{"compound": "Fe-Al compound Fe₇Al₂", "space_group": "P3̄m1", "method": "HSE12s", "magnetic moment per atom [μB/atom]": 2.37}
{"compound": "Cu₃PTe₄", "space_group": "P4̄3m", "method": "DFT (PBEsol)", "formation energy from the elements [eV atom⁻¹]": 0.04}
{"compound": "ordered NbAs₀.₂₅P₀.₇₅", "space_group": "Pmm2", "method": "DFT (PBEsol)", "θD from elastic constants [K]": 525.1}
{"compound": "K2Cu2SSe", "space_group": "Amm2", "method": "DFT (r2SCAN)", "lowest q = 0 optical phonon frequency ν_opt (minus sign if imaginary) [1/cm]": 34.75, "mean electronic dielectric constant ε∞": 4.269, "direction-averaged n(0)": 2.066}
{"compound": "Ir-Au-In compound IrAuIn₂", "space_group": "Pmmm", "method": "hybrid DFT (HSE06)", "calculated energy gap [eV]": 0.00}
{"compound": "ZnGeP₂ (zinc germanium diphosphide)", "space_group": "I4̄2d", "system": "at the lattice parameters of ZnGeAs₂", "experimental value": "unstrained ZnGeP2 (I-42d): highest zone-centre phonon 399 cm⁻¹ (optical phonon spectroscopy)", "method": "hybrid DFT (HSE06)", "remark": "without LO-TO splitting", "highest-frequency Γ mode without LO–TO splitting [1/cm]": 343}
{"compound": "CdIn₂S₄ (cadmium thioindate)", "space_group": "I4̄2m", "system": "[001], [100] shear strain component = +3%", "experimental value": "unstrained CdIn2S4 (Fd-3m): refractive index 2.55; unstrained CdIn2S4 (Fd-3m): electronic permittivity 6.5", "method": "DFT (PBEsol)", "remark": "doubtful", "mean electronic dielectric constant ε∞": 6.356, "direction-averaged n(0)": 2.521}
{"compound": "Ru-Rh-Al compound RuRhAl₂", "space_group": "P4/mmm", "method": "RPA@r2SCAN", "formation energy from the elements [eV atom⁻¹]": -0.91}
{"compound": "Sr-Zn-Ga-Al compound Sr₂ZnGa₃Al₄", "space_group": "P4̄m2", "method": "DFT (r2SCAN)", "formation energy from the elements [eV atom⁻¹]": -0.40}
{"compound": "lanthanum gallium silicide (La₂GaSi₂)", "space_group": "Immm", "method": "DFT (PBEsol)", "formation energy from the elements [eV atom⁻¹]": -0.67}
{"compound": "ordered Ga₀.₅Al₀.₅BP₂", "space_group": "Amm2", "system": "under biaxial strain of -3% in the (001) plane, other dimensions fixed", "method": "vdW-DF2", "strain energy Es [meV/atom]": 22.93, "average in-plane stress (tensile positive) [GPa]": -7.725}
{"compound": "ordered In₀.₇₅Ga₀.₂₅SeI", "space_group": "P1", "method": "r2SCAN+D3(BJ)-ATM+SOC", "remark": "doubtful: it includes the strain energy of another functional's geometry", "formation energy from the elements [eV atom⁻¹]": -0.76}
{"compound": "RuO₄ (ruthenium tetraoxide)", "space_group": "I4̄2m", "method": "MN12-SX", "calculated direct gap Eg,dir [eV]": 4.244}
{"compound": "strontium lead sulfide (Sr₃PbS₄)", "space_group": "P4/mmm", "method": "SevenNet-0 (machine-learned potential)", "cell volume per atom [Å³/atom]": 27.7}
{"compound": "Ge₃N₄ (trigermanium tetranitride)", "space_group": "I4̄3d", "method": "DFT (r2SCAN)", "calculated direct gap Eg,dir [eV]": 2.443}
{"compound": "niobium zirconium tantalum silicide (NbZrTa₂Si₂)", "space_group": "I4mm", "method": "TM", "near-Fermi-level density of states (DOS, window half-width ≈ 0.2 eV) [states/eV per atom]": 0.364}